Calculated properties

Task: estimate the r2SCAN+D3(BJ) result for ordered MoS$_{0.5}$Se$_{1.5}$ (P3m1, no. 156) (ε$_{biax}$ = +1% in the (0001) plane).
Answer: strain along the (0001) plane normal -0.398 %

Task: estimate the PBE0 result for AlGa$_2$N$_3$ (P$\bar{3}$m1, no. 164) (lattice parameters set to AlSc$_2$N$_3$ values).
Answer: theoretical E$_{gap}$ 2.49 eV
Measurements on AlGa2N3 (alloy, P63mc) find a band gap of 4.09 eV (film, photoluminescence peak).

Q: What does GGA-PBE give for NaAlH4 (I41/a) (-4.5% biaxial strain in the (001) plane, other dimensions held)?
A: The theoretical E$_{gap}$ is 4.53 eV.

Q: What does GGA-PBE give for L12 Pt$_3$Zn?
A: The minimum optical phonon frequency ω$_{min}$ at the Γ point (imaginary modes negative) is 105.6 cm-1.

Q: What does r²SCAN give for CoFe (Pm$\bar{3}$m, no. 221)?
A: The E$_f$ is -0.23 eV per atom.

Task: estimate the MACE-MPA-0+D3(BJ) (machine-learned potential) result for La$_5$LuO$_9$ (P3m1, no. 156).
Answer: minimum optical phonon frequency ω$_{min}$ at the Γ point (imaginary modes negative) 42.95 cm-1

Task: estimate the SevenNet-0 (machine-learned potential) result for Fe$_3$CoNi$_2$ (P4/mmm, no. 123).
Answer: minimum optical phonon frequency ω$_{min}$ at the Γ point (imaginary modes negative) 92.05 cm-1

Task: estimate the GGA-PBE result for In3AlP2As2 (Pmm2) (-3% biaxial strain in the (001) plane).
Answer: V/N 25.6 Å³ per atom

Q: What does DFT-LDA give for B1 yttrium nitride (ε$_{biax}$ = +1.6% in the (001) plane)?
A: The V/N is 14.3 Å³ per atom.
Measurements on unstrained YN (Fm-3m) find a volume of 14.65 Å³/atom (diffraction).

Task: estimate the DFT-LDA result for KCuTiN₂ (P4̄m2, No. 115) (+0.5% (001) biaxial strain).
Answer: minimum optical phonon frequency ω$_{min}$ at the Γ point (imaginary modes negative) 100.2 cm-1

Task: estimate the WC result for Ru (ruthenium).
Answer: V/N 13.4 Å³ per atom
In the lab, Ru (P63/mmc) shows a volume of 13.57 Å³/atom (diffraction).

Task: estimate the AM05 result for MnAu2 (I4/mmm) (at 15 GPa).
Answer: theoretical E$_{gap}$ 0.00 eV

Task: estimate the mBJ result for Pb$_7$S$_6$Se (C2/m, no. 12) (uniaxial strain ∥ [001]: +2%, transverse dimensions constant) (remark: doubtful).
Answer: electron effective mass 0.22 m₀

Task: estimate the PBE+U result for AgMnP2O7 (P21).
Answer: net magnetic moment μ 0.36 μ_B/atom

Q: What does GGA-PBE give for KLiH₂Te₂ (Pm, No. 6)?
A: The V/N is 28.8 Å³ per atom.

Q: What does rigid-ion Morse (force field) give for MgZnSn2O6 (R3) (-1.5% biaxial strain in the (0001) plane)?
A: The strain energy is 5.637 meV per atom and the average in-plane stress (tensile positive) is -5.404 GPa.